First-principles data

Calculations on Sc3GaN4 (C2/m) (on the lattice of Sc3InN4) with HSE03 yield a calculated energy band gap of 1.5 eV.
With HSE06@PBE, we obtain for AgLiBaGeSe4 (I-4, #82) (+2% uniaxial strain along [001]) a calculated energy band gap of 1.5 eV.
Calculations on GeSi4 (R-3m) (+1.5% uniaxial strain along [1-100]) with Tersoff (force field) yield a V/N of 21 A^3/atom.
With DFT-PBEsol, we obtain for Mg2TiSnO6 (R3) (-2.4% biaxial strain in the (10-10) plane) a calculated energy band gap of 3.1 eV.
Calculations on PbZrO2Se (P4/mmm) (at 3 GPa) with DFT-PBEsol yield a lattice constant a of 4.113 Å, a length of lattice vector c of 5.343 Å, a density ρ of 7.520 g/cm^3, an average nearest-neighbour interatomic distance of 2.350 Å, a shortest Pb nearest-neighbour distance of 2.909 Å and a distance from lead to the furthest atom in its first coordination sphere of 2.909 Å.
Calculations on GeSi2O6 (C2) (-0.8% uniaxial strain along [001]) with DFT (LDA) yield a strain-induced change in total energy of 0.238 meV atom⁻¹ and an axial stress under uniaxial loading (tensile positive) of -0.832 GPa.
Calculations on TaSiC2 (Pm) (+2% biaxial strain in the (001) plane) with DFT (LDA) yield a distance from silicon to the furthest atom in its first coordination sphere of 2.012 Å and a relative change in the (001) interplanar spacing of -1.663 %.
Calculations on rock-salt PbTe (Fm-3m, #225) (+2% uniaxial strain along [001]) with revPBE yield a V/N of 37 A^3/atom. As measured, unstrained PbTe (Fm-3m) has a volume of 33.61 Å³/atom (298 K, diffraction).
Calculations on BiCa2Cl (P3m1, #156) with GW (G0W0 from PBEsol) yield a calculated energy band gap of 1.5 eV.
Calculations on Sn6CuAu5 (P-3m1, #164) with DFT-PBE yield a V/N of 23 A^3/atom.
Calculations on InGa6Sb7 (R3m) (+1% uniaxial strain along [11-20]) with PET-OMAD-S (machine-learned potential) yield a strain-induced change in total energy of 0.565 meV atom⁻¹ and an axial stress under uniaxial loading (tensile positive) of 0.630 GPa.
With DFT-PBEsol, we obtain for L11 PtCo a V/N of 13 A^3/atom. As measured, PtCo (P4/mmm) has a volume of 13.34 Å³/atom (diffraction).